Computed values

wurtzite InBi was studied in HSE06+D3, where its average volume per atom equals 36 Å^3/atom. In experiments on InBi (P4/nmm), the volume is 29.88 Å³/atom (diffraction).